Compound; Space group; System; Theory; Calculated smallest direct gap [eV]; experiment
beta-cristobalite SiO₂; I-42d; biaxially strained by +0.5% in the (001) plane; GGA-PBE; 5.687; unstrained SiO2 (P42/mnm): optical gap 8.75 eV (single crystal, 290 K, optical absorption threshold)